DFT results

BrCdHgS in Cmmm
functional: DFT (r2SCAN)
formation energy: -0.4 eV/atom

skutterudite EuOs₄Sb₁₂
functional: r2SCANh
theoretical band gap: 0.4 eV

bismuth copper oxyselenide in P4/nmm
functional: HSEsol
Debye temperature: 280 K
observed: Debye temperature = 243 K (298 K, from elastic constants)

hexagonal lanthanum bromide
functional: DFT (r2SCAN)
volume: 32 Å³/atom
observed: volume = 30.98 Å³/atom (diffraction)

alpha-bismuth triborate
functional: revTPSS
lattice constant a: 6.951 Å
lattice constant b: 5.360 Å
lattice constant c: 6.613 Å
cell angle β: 105.26 degrees
observed: a = 7.12, b = 4.995, c = 6.508 Å (four-circle X-ray diffraction, on the paper's own axes)

B₁₀Ba₂O₁₇ in P1̄, structure from r2SCAN relaxation
functional: CAM-B3LYP
theoretical least direct gap: 10.89 eV

orthorhombic palladium disulfide
functional: BEEF-vdW, with its ensemble's spread
formation energy: -0.2 eV/atom
observed: formation enthalpy = -81 kJ/mol (298 K, thermochemical tables)

BaMn₂P₂ in I4/mmm
functional: revPBE
remark: in its own antiferromagnetic order
net magnetic moment: 0.0 μB/atom